Calculated properties

r²SCAN+D3(BJ) predicts that rhombohedral Al2GaP3 (R3, #146) has a volume of 20.2 Å³/atom.

r²SCAN gives orthorhombic NiAu2CuSn2 (Immm, #71) (external pressure of 16 GPa) a volume of 15.9 Å³/atom.

r²SCAN+rVV10 gives monoclinic ordered Sn0.1Si0.3Ge0.6 (Cm, #8) a volume of 22.8 Å³/atom.

As measured, unstrained MgTe (P63mc) has a volume of 32.42 Å³/atom (diffraction). PET-OMAD-S+D3(BJ) (machine-learned potential) predicts that wurtzite MgTe (P63mc) (+0.75% biaxial strain in the (0001) plane) has a volume of 32.3 Å³/atom.

HISS predicts that monoclinic Ga4NAs3 (Cm, #8) has a volume of 19.1 Å³/atom.

Experiment gives unstrained WAlO4 (C2/m) a volume of 9.78 Å³/atom (diffraction). PBEsol predicts that orthorhombic WAlO4 (Cmmm, #65) ((001) plane strained biaxially by +2%) has a volume of 10.2 Å³/atom.

rev-vdW-DF2 gives orthorhombic CsSnBr3 a volume of 37.3 Å³/atom.

PBEsol predicts that orthorhombic Mn5Sn (Cmmm, #65) has a volume of 12.3 Å³/atom.

MACE-MPA-0 (machine-learned potential) gives CaMg5Ge2O2 (Imm2) a volume of 16.7 Å³/atom.

PBEsol gives tetragonal TaNi5Al4 (P4/mmm, #123) a volume of 12.1 Å³/atom.

PBEsol predicts that IrPt2Al2 (P-3m1) has a volume of 15.0 Å³/atom.

HSE06 predicts that orthorhombic NbW (Cmmm, #65) (external pressure of 10 GPa) has a volume of 16.0 Å³/atom.